## Cu4PdSb3Sr2 (C222), As dopant on a Sb site (AsSb) (4-fold site), 1 out of 9
r²SCAN results
energy of substitution: -0.04 eV

## Ga3Al19In2Sb24 (P31m), middle pair
PET-OMat-S+D3(BJ) (machine-learned potential) results
pair interaction energy (negative = attractive): -0.027 eV

## NiSiSr (110) (P213), 8.8 Å thick film
r²SCAN results
average DOS within approximately ±0.2 eV of the Fermi level: 0.444 states/eV per atom

## MgNiSc (10-10) (P-62m), 12.1 Å thick film
GGA-PBEsol results
γ_surf: 1.28 J/m2

## Sn2S3, P substituting for S (2-fold site) in a sheet, 1 in 18
HSE results
remark: doubtful
electron work function: 5.36 eV

## Ag2Al6Ga3 (R-3m), Hg dopant on a Ga site (HgGa) (site 1 of 2), 1 out of 12
SG4 results
average DOS within approximately ±0.4 eV of the Fermi level: 0.355 states/eV per atom

## YGa6 (P4/nbm)
HSE results
average DOS within approximately ±0.4 eV of the Fermi level: 0.131 states/eV per atom

## Hg3MgSe2Te2 (Pmm2), neutral Te vacancy (VTe) (next to 2 Hg and 2 Mg), calculated in a cell of 32 atoms
GGA-PBEsol results
computed maximum gap around the Fermi energy: 0.387 eV
computed highest occupied to lowest unoccupied eigenvalue gap: 0.387 eV

## Ni2PtSn4 (0001) (R-3m), 8.9 Å thick film
HSE results
electron work function: 3.81 eV

## ferroelectric LiTaO3 (R3c), Al substituting for Ta, 1 in 8
AM05 results
computed maximum gap around the Fermi energy: 3.034 eV
computed highest occupied to lowest unoccupied eigenvalue gap: 0.148 eV
experiment: undoped LiTaO3 (R3c): optical gap 4.64 eV (single crystal, optical absorption)

## MoNbW4 (100) (C2/m), 7.8 Å thick film
PET-OMAD-S (machine-learned potential) results
γ_surf: 3.60 J/m2

## Co4CuNb (F-43m), neutral Cu vacancy (VCu), calculated in a cell of 24 atoms
r²SCAN+rVV10 results
average DOS within approximately ±0.4 eV of the Fermi level: 0.959 states/eV per atom
degree of spin polarisation around E_F: -50.73 %
maximum atom-resolved spin moment: 1.675 Bohr magnetons

## AsNa5O4Te (P4/nmm)
GGA-PBEsol results
formation energy from the elements: -1.48 eV atom⁻¹

## Ba2O6SnZr (Fm-3m)
PBEsol0 results
computed maximum gap around the Fermi energy: 6.560 eV
computed highest occupied to lowest unoccupied eigenvalue gap: 6.560 eV
experiment: BaZr0.5Sn0.5O3 (alloy, Pm-3m): band gap 4.2 eV (UV-vis diffuse reflectance at room temperature)

## Bi8Ni3Y4 (P-4m2)
r²SCAN results
average DOS within approximately ±0.4 eV of the Fermi level: 0.543 states/eV per atom

## CHfTeZr (P63mc), neutral Hf-on-Zr antisite defect (HfZr), 32-atom supercell, elemental reference states
r²SCAN results
ΔE_f: 0.25 eV

## Al2Ni4ScZr (P-6m2), Ga dopant on an Al site (GaAl), 12.5% Ga doping
r²SCAN results
remark: doubtful: differences from other cells or methods may come from unequal k-meshes, smearings or other settings
a-axis length: 4.058 angstrom
unit-cell parameter c: 8.086 angstrom
doped-site bond distance d_avg, averaged over the 6 nearest neighbours: 2.438 angstrom

## TiVO4 (Imm2), (010) surface, 3.8 Å film
r²SCAN results
remark: doubtful
magnetization M: 0.17 μ_B/atom

## Hf2S8TaZr (C2/m)
r²SCAN+D3(BJ)-ATM results
V/N: 21.8 Å3/atom

## Co3Ni4V (100) (I4/mmm), 8.6 Å thick film
GGA-PBEsol results
remark: doubtful
magnetization M: 0.62 μ_B/atom

## WMo2SnS8 (P3m1), neutral O interstitial, 36-atom cell
rVV10 results
maximum host-atom displacement: 0.370 angstrom

## Ge2Ni2TiZr (P-4m2)
GGA-PBEsol results
bulk modulus: 155 GPa

## Ni3In (P63/mmc), (0001) surface, 10.4 Å film
LDA results
average DOS within approximately ±0.2 eV of the Fermi level: 1.379 states/eV per atom
degree of spin polarisation around E_F: -40.41 %
maximum atom-resolved spin moment: 0.235 Bohr magnetons

## RbNiBr3 (P63/mmc), (10-10) surface, 12.5 Å film
r²SCAN results
remark: not the ground state
computed E_g: 1.81 eV

## pyrochlore Ir2Lu2O7, N dopant on an O site (NO) (next to 4 Lu), 1 out of 28
vdW-DF results
remark: doubtful: it includes the strain energy of another functional's geometry
energy of substitution: 4.66 eV

## AsGa8P7 (P3m1), neutral P vacancy (VP) (site 6 of 7), calculated in a cell of 48 atoms
r²SCAN results
average displacement of first-nearest-neighbor atoms away from the defect site: -0.195 angstrom
maximum host-atom displacement: 0.291 angstrom

## S2Se6TaW3 (P-6m2)
r²SCAN+D3(BJ) results
a-axis length: 3.301 angstrom
unit-cell parameter c: 25.75 angstrom

## Cd2MgS2Te2Zn (Cmm2)
LDA results
remark: doubtful: it includes the strain energy of another functional's geometry
MgCd2ZnTe4–MgCd2ZnS4 mixing energy (P-42m endmembers as reference): 44.43 meV/atom

## MgMn5O8 (I-4m2)
GGA-PBEsol results
remark: not the ground state
maximum atom-resolved spin moment: 4.286 Bohr magnetons

## GeHf6Sn2 (10-10) (P-62m), 19.6 Å thick film
HSE results
computed E_g: 0.00 eV

## P8SSe11 (P1)
HSE06+D3 results
ρ_calc: 3.625 g cm⁻³
mean nearest-neighbour (NN) spacing: 2.246 angstrom
a-axis length: 4.561 angstrom
lattice parameter b: 10.26 angstrom
unit-cell parameter c: 11.24 angstrom
mean bond length at the S site for 2-fold coordination: 2.114 angstrom

## Sc4AsTe4 (C2/m)
r²SCAN results
average DOS within approximately ±0.4 eV of the Fermi level: 0.349 states/eV per atom